Simulation summary

Calculations on Rb4Li2BiSb (space group Amm2, no. 38) (-1.5% [001] uniaxial strain) with PET-OMat-S (machine-learned potential) yield a lowest zone-center optical phonon frequency (negative if imaginary) of 37.22 cm^-1.
With HSE06@PBE, we obtain for hexagonal K3Bi (space group P63/mmc, no. 194) a calculated smallest direct gap of 0.608 eV.
With PBEsol, we obtain for MgHgS2 (space group C2/m) a volume of 22 Å^3/atom.
Calculations on Ba2SrIn2As3P (space group Cm, no. 8) with r2SCAN yield a heat of formation of -1.0 eV per atom.
With r2SCAN, we obtain for LaIr2Al2B (space group P4/mmm, no. 123) a N(E) within ~0.2 eV of EF of 0.625 states/eV per atom, a free-carrier plasma energy averaged over all directions of 3.570 eV, a bare in-plane plasma frequency ωp,ab of 3.687 eV, an intraband plasma frequency ωp (E ∥ c) of 3.323 eV, a (ρλ)_avg over directions of 17.82 10⁻¹⁶ Ω m² and an in-plane ρ0 × λ (⊥ c) of 16.50 10⁻¹⁶ Ω m².
With PBEsol, we obtain for Al5As4Sb (space group I-4m2, no. 119) a heat of formation of -0.3 eV per atom.
With LDA, we obtain for HgZn5Se2Te4 (space group P3m1, no. 156) a heat of formation of -0.4 eV per atom.
Calculations on LaTe2 (space group C2/m, no. 12) (-0.75% [100] uniaxial strain) with PBEsol (remark: without LO-TO splitting) yield a highest phonon wavenumber at q = 0 (without LO–TO splitting) of 150 cm^-1.
Calculations on Sc2TiTe4 (space group Cmmm, no. 65) (same cell size and shape as Sc2HfTe4) with HSE06 yield a calculated band gap of 0.0 eV.
With SevenNet-0 (machine-learned potential), we obtain for AgGeSiAs3 (space group P1, no. 1) a frequency of the highest optical mode at Γ in the computed cell of 335.6 cm^-1.
With r2SCAN+SOC, we obtain for Ti2WNbC4 (space group P4mm) a volume of 10 Å^3/atom.
Calculations on InAlBSb3 (space group Cm, no. 8) with PET-MAD-S 1.6 (machine-learned potential) (remark: without LO-TO splitting) yield a highest phonon wavenumber at q = 0 (without LO–TO splitting) of 531 cm^-1.
With PBEsol, we obtain for Au4Ag (space group I4/mmm, no. 139) (remark: without LO-TO splitting) a highest phonon wavenumber at q = 0 (without LO–TO splitting) of 161 cm^-1.
Calculations on Ba2GaSbO6 (space group Fm-3m, no. 225) with r2SCAN yield a heat of formation of -2.5 eV per atom.
Experiment gives unstrained ZnO (P63mc) a band gap of 3.3 eV (298 K). With PBEsol, we obtain for ZnO (applied [1-100]–[11-20] shear of +4.5%) a calculated smallest direct gap of 0.652 eV.
Calculations on YSn2N3 (space group P-3m1, no. 164) with HSE06 yield a lowest zone-center optical phonon frequency (negative if imaginary) of -697.4 cm^-1.
Calculations on HgGaSTe (space group P-3m1, no. 164) with r2SCAN+D3(BJ) yield a mass per unit volume of 7.027 g/cm3, an average nearest-neighbor distance ⟨dNN⟩ of 2.535 Å, a lattice parameter along the a axis of 3.584 Å, a c lattice constant of 18.27 Å and a ⟨d⟩ from the Hg site to its 4 NNs of 2.869 Å.
With vdW-DF2, we obtain for SrCuAsF (space group P4/nmm, no. 129) a heat of formation of -1.9 eV per atom.
Experimentally, La2CuO4 (I4/mmm) has a = 3.77, c = 13.25 Å (K2NiF4 type). Experimentally, La2CuO4 (Cmce) has a density of 7.03 g/cm³ (single crystal, annealed in N2). Calculations on T′-La2CuO4 with r2SCAN yield a lattice parameter along the a axis of 3.991 Å, a c lattice constant of 12.62 Å, a mass per unit volume of 6.694 g/cm3 and an average nearest-neighbor distance ⟨dNN⟩ of 2.211 Å.
With MACE-MPA-0 (machine-learned potential), we obtain for TaNbInC (space group P-3m1) (remark: without LO-TO splitting) a highest phonon wavenumber at q = 0 (without LO–TO splitting) of 550 cm^-1.
Calculations on Ag2ZnSiS2Te2 (space group Fmm2, no. 42) with PBEsol yield a volume of 24 Å^3/atom.
Calculations on BeAl2Te4 (space group I-4, no. 82) with PBEsol yield a calculated smallest direct gap of 1.623 eV.
With HSE06, we obtain for RuAsSe (space group P21/c, no. 14) a lowest zone-center optical phonon frequency (negative if imaginary) of 124.4 cm^-1.
Calculations on Cd4Co (space group I4/m, no. 87) with PBEsol yield a N(E) within ~0.2 eV of EF of 0.488 states/eV per atom.
Calculations on M-YTaO4 (space group C2/c, no. 15) (+1% [100] uniaxial strain) with r2SCAN yield a strain energy of 0.703 meV per atom and a uniaxial stress (+ tensile, − compressive) of 1.834 GPa.
With HSE06, we obtain for SrAg2PbGe (space group C2) a N(E) within ~0.4 eV of EF of 0.263 states/eV per atom.
Calculations on Ir2CuZn (space group P4mm, no. 99) with MACE-MPA-0 (machine-learned potential) yield a bulk modulus of 212 GPa.
With optPBE-vdW, we obtain for YInGaAlAs4 (space group Pm, no. 6) a calculated smallest direct gap of 0.472 eV.
Calculations on RuO2 (space group P42/mnm, no. 136) (+3% equibiaxial strain in (110)) with SevenNet-l3i5 (machine-learned potential) yield a strain energy of 33.01 meV per atom and a mean in-plane normal stress in the tension-positive convention of 15.76 GPa.
With rMGGAC, we obtain for Zr2CrN (space group P-3m1, no. 164) a net magnetization of 0.0 μB/atom.
Calculations on SrPb2Br5Cl (space group Cm, no. 8) with r2SCAN yield a mass per unit volume of 4.947 g/cm3, an average nearest-neighbor distance ⟨dNN⟩ of 2.990 Å, a lattice parameter along the a axis of 17.65 Å, a lattice parameter b of 4.586 Å, a c lattice constant of 7.780 Å and a conventional unit cell angle β of 92.94 °.
In experiments on unstrained SnSe2 (P-3m1), the smallest direct gap is 1.62 eV (optical measurement). With HSE06+D3, we obtain for 1T-SnSe2 (space group P-3m1, no. 164) (applied [11-20]–[1-100] shear of +3%) a calculated smallest direct gap of 1.950 eV, a strain energy of 3.560 meV per atom and a shear stress component of 1.197 GPa.